Computed values

Within r2SCAN, BaCaSiO4 (P3m1) is found to have a volume of 14.6 Å³/atom. When BaCaSiO4 (P63mc) is measured, the volume is 13.17 Å³/atom (diffraction).
AsKSr (P4/nmm) was studied in r2SCAN, where its volume equals 38.1 Å³/atom.